Calculated properties

formula, space group, theory, remark, top zone-centre optical mode [1/cm], lab value
Pt2NiGe, I4/mcm, r2SCAN, has imaginary modes; without LO-TO splitting, 231, -
La2MgTiO6, P21/c, r2SCAN, without LO-TO splitting, 711, "highest zone-centre phonon = 722.2 cm⁻¹ (powder, Raman)"